Computed values

formula & symmetry & system & theory & remark & result & experimental value \\
\hline
ZnMgO₂ & Cmmm & biaxial ε_∥ = +0.5%, (001) plane & PET-MAD-S 1.6 (machine-learned potential) & - & average volume per atom 12.4 Å^3/atom & - \\
antimony trioxide & P4̄2₁c & - & r²SCAN & - & average ε_∞ 4.416; static refractive index n(0) averaged over directions 2.102; refractive index difference n_e − n_o 0.164 & Sb2O3 (senarmontite, Fd-3m): refractive index = 2.087 (at 589 nm); Sb2O3 (valentinite, Pccn): size of the birefringence = 0.17 (single crystal) \\
C40 vanadium disilicide & - & - & GGA-PBEsol & - & E_form -0.59 eV per atom & formation enthalpy = -30 kcal/mol (298 K) \\
Sr₃GeO₅ & P4̄3m & - & HSE & - & average volume per atom 16.6 Å^3/atom & - \\
CsLiSe & P4/nmm & - & rSCAN & - & min. optical phonon freq. at Γ (imag. as negative) 54.73 1/cm & - \\
In2GaPAs2 & P3m1 & - & HSE & - & electron band mass 0.05 m0 & - \\
LaPdIn2Si & Imm2 & - & r²SCAN & - & min. optical phonon freq. at Γ (imag. as negative) 27.01 1/cm & - \\
SnRhNb & F4̄3m & - & PBEsol+DMFT & - & largest paramagnetic-state d-shell local moment at long times 0.014 μB; largest instantaneous d-electron local moment 1.740 μB & - \\
copper germanium sulfide & Imm2 & +1.2% [001] uniaxial strain & DFT-LDA & - & D(E) averaged from about 0.2 eV below to about 0.2 eV above E_F 0.085 states/eV per atom; energy difference ΔE with respect to the unstrained lattice 0.475 meV per atom; uniaxial stress (+ tensile, − compressive) 0.759 GPa & - \\
NiAlGe & F-43m & at 12 GPa & r²SCAN & - & min. optical phonon freq. at Γ (imag. as negative) 247.0 1/cm & - \\
Co₉TiTa₂ & P3̄m1 & +3% (0001) biaxial strain, out-of-plane dimension fixed & mBEEF & - & D(E) averaged from about 0.4 eV below to about 0.4 eV above E_F 0.793 states/eV per atom & - \\
Mg₂NaCsAs₂ & P4mm & - & r2SCAN+D4 & - & average volume per atom 28.9 Å^3/atom & - \\
Ga3AlP3Sb & Cm & - & GGA-PBEsol & - & average volume per atom 22.1 Å^3/atom & - \\
Sn₃Cd₃S₄Se₂ & P3m1 & - & r²SCAN & - & Voigt–Reuss–Hill shear modulus 28.78 GPa; Young's modulus (Voigt–Reuss–Hill average) 75.35 GPa; C11 101.3 GPa; C12 47.41 GPa; C13 48.98 GPa; C33 98.43 GPa & - \\
cubic perovskite cesium magnesium chloride & - & - & BEEF-vdW & - & min. optical phonon freq. at Γ (imag. as negative) 73.46 1/cm & - \\
IrCoLuGe₂ & I4̄m2 & - & HSE & without LO-TO splitting & ω_max(Γ) 306 1/cm & - \\
Co2MnSn & Fm-3m & - & r2SCAN+rVV10 & - & average volume per atom 13.0 Å^3/atom & volume = 13.57 Å³/atom (diffraction) \\
Ba2PdGe & R3m & - & r²SCAN & - & D(E) averaged from about 0.2 eV below to about 0.2 eV above E_F 0.525 states/eV per atom; avg. Fermi velocity v_F 3.432 10⁵ m/s; ħω_p (directional average) 2.400 eV; ħω_p,ab 2.799 eV; ħω_p,c 1.268 eV; direction-averaged ρλ 42.23 10⁻¹⁶ Ω m² & - \\
Pb₄SSe₃ & P4/mmm & - & PET-OMat-S (machine-learned potential) & - & min. optical phonon freq. at Γ (imag. as negative) -42.75 1/cm & - \\
AlMgLiO₃ & Imm2 & - & GGA-PBEsol & - & min. optical phonon freq. at Γ (imag. as negative) 287.5 1/cm; directionally averaged lattice thermal conductivity κ_L at 300 K 22.30 W m-1 K-1; isotropic average of the lattice thermal conductivity tensor at 300 K in the absence of isotopic disorder 22.77 W m-1 K-1 & - \\
SnAu₆W & P4/mmm & - & r²SCAN & - & D(E) averaged from about 0.2 eV below to about 0.2 eV above E_F 0.572 states/eV per atom & - \\
Cs4AuLiAs2 & C2/m & - & evGW@r2SCAN & - & calculated energy band gap 2.14 eV & - \\
silica & I4̄2d & - & GGA-PBEsol & - & static k value 3.9 & SiO2 (amorphous, vitreous silica): static permittivity = 3.8 (293 K) \\
GaHf₂N & R3m & pressure: 5 GPa & HSE & - & calculated energy band gap 0.00 eV & - \\
InS & P63/mmc & - & HSE06+D3 & without LO-TO splitting & ω_max(Γ) 299 1/cm & InS (Pnnm): highest zone-centre phonon = 317.6 cm⁻¹ (single crystal, 300 K, Raman scattering) \\
SnNa₂As₂ & P3̄m1 & - & PET-OMat-S (machine-learned potential) & without LO-TO splitting & ω_max(Γ) 183 1/cm & - \\
cesium silver bismuth bromide double perovskite & - & - & MACE-MPA-0 (machine-learned potential) & - & average volume per atom 38.3 Å^3/atom & - \\
Pd₃Co & P4/mmm & biaxial ε_∥ = -1%, (001) plane & CHGNet 0.3.0 (machine-learned potential) & - & energy difference ΔE with respect to the unstrained lattice 1.235 meV per atom; average of the two in-plane principal stresses (tension taken as positive) -1.346 GPa & - \\
V3Mo2Pd & P4/mmm & - & revTPSS & - & D(E) averaged from about 0.2 eV below to about 0.2 eV above E_F 1.077 states/eV per atom & - \\
AlY₃GeO₈ & Cm & - & optPBE-vdW & - & electron band mass 0.49 m0 & - \\
Fr2CsH3 & I4/mmm & on the lattice of Fr2RbH3 & GGA-PBEsol & without LO-TO splitting & ω_max(Γ) 623 1/cm & - \\
Cs2AuAs & Cmcm & - & DFT-LDA & without LO-TO splitting & ω_max(Γ) 219 1/cm & - \\